Compound & Symmetry & System & Theory & Result & lab value \\
\hline
YSc4In2N7 & R3m & -1% biaxial strain in the (11-20) plane & PBEsol & lattice constant a 3.237 Å; lattice constant c 54.43 Å; density 5.971 g/cm³; mean distance to the nearest neighbour 2.250 Å; shortest distance from Y to its first shell of neighbours 2.323 Å; longest distance from Y to its first shell of neighbours 2.356 Å & - \\
La$_{2}$ScAlO$_{6}$ & P4/mmm, #123 & - & LDA & lattice constant a 3.897 Å; lattice constant c 7.664 Å; density 6.359 g/cm³; mean distance to the nearest neighbour 2.053 Å; shortest distance from Al to its first shell of neighbours 1.800 Å; longest distance from Al to its first shell of neighbours 1.948 Å & - \\
pyrite-type MgTe2 & Pa-3 & - & PBE & lattice constant a 7.105 Å; density 5.176 g/cm³; mean distance to the nearest neighbour 2.852 Å & a = 7.025 Å (diffraction) \\
YMn4As12 & Im-3 & - & PBE & lattice constant a 8.471 Å & - \\